Q: What does r2SCAN+rVV10 give for triclinic cesium tin selenide (CsSnSe3) (P-1)?
A: The mean atomic volume is 33.8 Å3/atom.

Task: estimate the r2SCAN+U result for triclinic potassium vanadium oxide (K2V3O8) (P-1).
Answer: mean atomic volume 15.8 Å3/atom

Task: estimate the r²SCAN result for orthorhombic intermetallic SrPd6Cu6 (Immm).
Answer: mean atomic volume 14.6 Å3/atom

Q: What does HSE06 give for cubic ZnSO4 (F-43m)?
A: The mean atomic volume is 19.8 Å3/atom.
In experiments on ZnSO4 (Pnma), the volume is 11.55 Å³/atom (diffraction).

Task: estimate the r2SCAN+rVV10 result for triclinic cadmium bismuth antimonide (CdBiSb) (P1).
Answer: mean atomic volume 28.9 Å3/atom

Task: estimate the HSE06 result for Cd2Sb2O7 (Fd-3m).
Answer: mean atomic volume 12.4 Å3/atom

Q: What does vdW-DF3-opt2 give for orthorhombic GaAsTe (Pnma)?
A: The mean atomic volume is 27.1 Å3/atom.

Task: estimate the HSE06 result for α-SrCN2 (Pnma).
Answer: mean atomic volume 16.8 Å3/atom
When SrCN2 (R-3m) is measured, the volume is 17.12 Å³/atom (293 K, diffraction).

Q: What does r²SCAN give for hexagonal intermetallic FeBi (P63/mmc)?
A: The mean atomic volume is 21.4 Å3/atom.

Task: estimate the r²SCAN result for tetragonal intermetallic Ta11Cr4 (P42/mnm).
Answer: mean atomic volume 16.8 Å3/atom

Q: What does r²SCAN give for cubic manganese iron boride (Mn2Fe21B6) (Fm-3m)?
A: The mean atomic volume is 10.5 Å3/atom.

Task: estimate the r2SCAN+rVV10 result for orthorhombic bismuth scandium selenide (BiScSe3) (Pnma).
Answer: mean atomic volume 26.5 Å3/atom